Formula, Symmetry, Case, measured, Theory, Remark, Computed VBM–CBM gap [eV]
WO₂, -, 2D form, -, PBE0@PBE, -, 2.85
zinc-blende GaSb, F4̄3m, -, "band gap = 0.81 eV (zincblende, 4 K)", r2SCAN meta-GGA, -, 0.39
tetragonal TiZrHf₂O₈, I4̄2m, +2% uniaxial strain along [110], -, r2SCAN meta-GGA, -, 3.76
trigonal AlTaZrC, P3̄m1, on the lattice of TiTaAlC, -, DFT (PBE), -, 0.00
monoclinic CuSnO₂, Cm, -, -, rev-vdW-DF2, -, 0.00
orthorhombic Si₂GeO₆, C222, -0.8% uniaxial strain along [100], -, PBEsol+D3, -, 4.44
orthorhombic Ge₅Si₃, Pmm2, "+1.5% uniaxial strain along [100], other dimensions held", -, r2SCAN meta-GGA, -, 0.65
Zn2V2O7, C2/m, on the lattice of Zn2P2O7, -, HSE03, -, 3.29
cubic Te, Pm3̄m, at 1.5 GPa, Te (P3121) at ambient pressure: band gap = 0.33 eV, r2SCAN meta-GGA, -, 0.00
tetragonal NiMn₃O, P4/mmm, -, -, DFT (PBEsol), -, 0.00
tetragonal TaKO₂S, P4/mmm, -, -, GW (G0W0@PBE), -, 1.57
orthorhombic TiSi, Cmmm, -2.4% uniaxial strain along [001], "unstrained TiSi (Pnma): band gap = 0 eV (metallic, no gap)", DFT (PBE), -, 0.00
orthorhombic VGaS₄, Cmcm, -, -, HSE06 hybrid DFT, -, 1.25
trigonal Zn₅PbS₆, P3m1, -, -, PBE0@PBE, -, 2.14
CaTiO3, Cmcm, -, "CaTiO3 (Pnma): band gap = 3.2 eV (powder, 295 K, UV-vis absorption)", TPSS, -, 2.25
hexagonal Na₆SbBi, P6̄m2, on the lattice of Na6AsBi, -, PW91, -, 0.15
tetragonal TiZrO₄, I4̄m2, -, "TiZrO4 (alloy, Pbcn): band gap = 3.65 eV (diffuse reflectance at room temperature)", HSEsol, -, 3.73
orthorhombic Ti₃ZrO₈, C222, -, -, r²SCANh, -, 3.46
rhombohedral AlCo, R3̄m, -, "AlCo (Pm-3m): band gap = 0 eV (metallic, no gap)", LAK, -, 0.00
trigonal AuAgCl₂, P3m1, -, -, DFT (PBEsol), -, 0.00
monoclinic GeSi₂N₄, Pm, "+3% uniaxial strain along [010], other dimensions held", -, GFN1-xTB (tight binding), -, 3.66
trigonal AlInN₂, P3m1, on the lattice of GaAlN2, "Al0.5In0.5N (alloy, wurtzite, P63mc): optical gap = 2.56 eV (film, sputtered on sapphire, degenerate n-type 10^20-10^21 cm-3, Burstein-Moss shifted)", B3LYP, -, 2.40
BiSbO4, Cmmm, +2.4% uniaxial strain along [010], -, HSE06@PBE, -, 1.96
BVO4, I-4, at 6 GPa, -, GW (G0W0@PBEsol), -, 5.03
orthorhombic HfAl₂PbO₆, Imm2, -2% biaxial strain in the (010) plane, -, HSE06@PBE, -, 4.50
tetragonal BiNaS₂, I4₁/amd, -, "BiNaS2 (alloy, Fm-3m): band gap = 1.4 eV (nanostructure, optical absorption)", HSE06@PBE, -, 1.16
monoclinic Si₂CO₆, C2, -, -, DFT (PBEsol), -, 6.16
CdZn5S6, P3m1, +1% biaxial strain in the (0001) plane, -, HSE06@PBE, -, 2.53
orthorhombic SiGe, Pmma, -, "Si0.5Ge0.5 (alloy, amorphous): optical gap = 1.45 eV (film, hydrogenated a-Si,Ge:H, about 50 at.% Ge, glow discharge, Tauc plot)", WC, -, 0.33
monoclinic HfSi₅N₈, Pm, on the lattice of GeSi5N8, -, revPBE, -, 3.19
monoclinic Pb₂GeSiO₈, C2/m, -, -, GW (G0W0@PBE), "doubtful: the step to a band edge, which was taken from another method's bands, may not hold here", 0.49
rhombohedral Mg₂STe, R3m, -, -, HSE06@PBE, -, 2.23